Simulation summary

crystal	space group	system	theory	remark	result	observed
tetragonal Pb2GaSbO6	P4/mmm, No. 123	(100) in-plane biaxial strain of +2%	r2SCAN+rVV10	-	average volume per atom 12.7 Å^3/atom	-
BaPbZr2O6	P4/mmm	-4.5% uniaxial strain along [110]	DFT-LDA	doubtful	directionally averaged hole effective mass (harmonic mean) 1.408 m_0; strain energy per atom 21.39 meV atom⁻¹	-
orthorhombic ordered Hf0.25Zr0.75O2	Amm2, No. 38	(001) in-plane biaxial strain of -3%	PBE0@PBE	-	calculated E_gap 7.07 eV	-
orthorhombic ordered PbS0.2Se0.8	Immm, No. 71	uniaxial strain ε = +1.2% along [001]	PET-OMat-S (machine-learned potential)	-	average volume per atom 29.6 Å^3/atom	-
trigonal NbSiC2	P3m1, No. 156	-	WC	-	electronic DOS in a window of about ±0.4 eV centered on the Fermi energy 0.367 states/eV per atom	-
tetragonal Li4SrSe2I2	P4/mmm, No. 123	-	PBE+D3	-	average volume per atom 27.5 Å^3/atom	-
MnCoNi2	Pmmm	+0.5% uniaxial strain along [100]	DFT (PBEsol)	-	maximum first-shell bond length around cobalt 2.474 Å; mean lateral strain ε_lat -0.114 %	-
monoclinic CoNi3B2	C2, No. 5	(100) in-plane biaxial strain of -1.2%	DFT (PBE)	-	net magnetic moment μ 0.03 μ_B/atom	-
orthorhombic InAl2P3	Pmm2, No. 25	(010) in-plane biaxial strain of -2.4%	DFT (PBE)	-	calculated smallest direct gap 1.260 eV	-
tetragonal ordered In0.5Ga0.5As	P-4m2, No. 115	same cell size and shape as InGaP2	DFT-LDA	-	electron effective mass m* 0.04 m_0	-
Mn4Pb2O9F2	C2/m	-	PBE+U	-	largest atomic spin magnetic moment 3.230 μB	-
B2 NiZn	-	uniaxial strain ε = -3.6% along [001]	DFT (PBEsol)	-	calculated E_gap 0.00 eV	-
tetragonal WSi2	-	uniaxial strain ε = -2.4% along [001]	DFT (PBE)	without LO-TO splitting	top zone-centre optical mode 472 cm^-1	WSi2 (I4/mmm): highest zone-centre phonon 450 cm⁻¹ (film, Raman scattering)
rhombohedral BaLaSn2O6	R32, No. 155	-	DFT (PBE)	-	average volume per atom 15.1 Å^3/atom	-
rhombohedral CdCoO2	R-3m, No. 166	-	DFT (PBE)	-	net magnetic moment μ 0.76 μ_B/atom	-
AuCuSn2	P-3m1	-0.75% uniaxial strain along [1-100]	DFT (PBE)	doubtful: the k-mesh, or the interpolation on it, may be too coarse	electronic DOS in a window of about ±0.2 eV centered on the Fermi energy 0.341 states/eV per atom; mean Fermi speed 11.04 10⁵ m/s	-
In2Ga2As3Sb	Pm	+2% biaxial strain in the (001) plane	DFT (PBEsol)	-	maximum first-shell bond length around indium 2.798 Å; out-of-plane strain normal to (001) -1.136 %	-
ZrS2	-	freestanding sheet, -1.5% in-plane biaxial strain	GFN1-xTB (tight binding)	-	strain energy per atom 3.886 meV atom⁻¹; mean in-plane 2D stress (positive = tensile) -1.034 N/m	-
tetragonal CaHfSb2S2	P4mm, No. 99	-	DFT (PBEsol)	doubtful: it includes the strain energy of another functional's geometry	formation energy from the elements -1.02 eV/atom	-
B11 ZrAg	-	-	r2SCAN meta-GGA	-	average volume per atom 20.0 Å^3/atom	volume 19.85 Å³/atom (diffraction)
SnBi	Fm-3m	-	PET-OMat-S (machine-learned potential)	-	modulus of rigidity (Hill average) 14.83 GPa; VRH Young's modulus 40.40 GPa; second-order elastic constant C11 99.51 GPa; second-order elastic constant C12 23.47 GPa; second-order elastic constant C44 6.93 GPa; ν_H 0.362	-
rhombohedral ScInGa2O6	R3, No. 146	(0001) in-plane biaxial strain of +2.25%	DFT (PBEsol)	doubtful	directionally averaged hole effective mass (harmonic mean) 2.085 m_0	-
InGaAsSb	R3m	-2% biaxial strain in the (0001) plane	DFT (PBE)	-	average volume per atom 29.5 Å^3/atom	-
tetragonal CsAg2In2As3	P-4m2, No. 115	(001) in-plane biaxial strain of +1.5%	DFT (PBEsol)	-	strain energy per atom 1.680 meV atom⁻¹; half-trace of the in-plane stress tensor (compression negative) 0.681 GPa	-
cubic NaS	F-43m, No. 216	-	r2SCAN meta-GGA	-	N(E_F) 3.656 states/eV per atom; mean Fermi speed 1.204 10⁵ m/s	-
AgCoO2	P4/mmm	-	DFT (PBE)	not the ground state	net magnetic moment μ 0.78 μ_B/atom	-
hexagonal Co6TiSi2	P-6, No. 174	pressurized to 9 GPa	DFT (PBEsol)	-	average volume per atom 10.3 Å^3/atom	-
theta-Al2O3	C2/m	-	DFT (PBE)	-	shortest O nearest-neighbour distance 1.771 Å; maximum first-shell bond length around oxygen 2.022 Å	-
hexagonal Ti6GaPb	P-6m2, No. 187	-	DFT (PBE)	-	formation energy from the elements -0.17 eV/atom	-
cubic Mg2AuSn	F-43m, No. 216	-	PET-MAD-S 1.6 (machine-learned potential)	-	second-order elastic constant C11 14.46 GPa; second-order elastic constant C12 63.93 GPa; second-order elastic constant C44 -9.43 GPa	-
tetragonal LaAgOS	P4/nmm, No. 129	-	AM05	-	calculated smallest direct gap 1.448 eV	-
C	-	freestanding sheet	PW91	-	work function 4.31 eV	-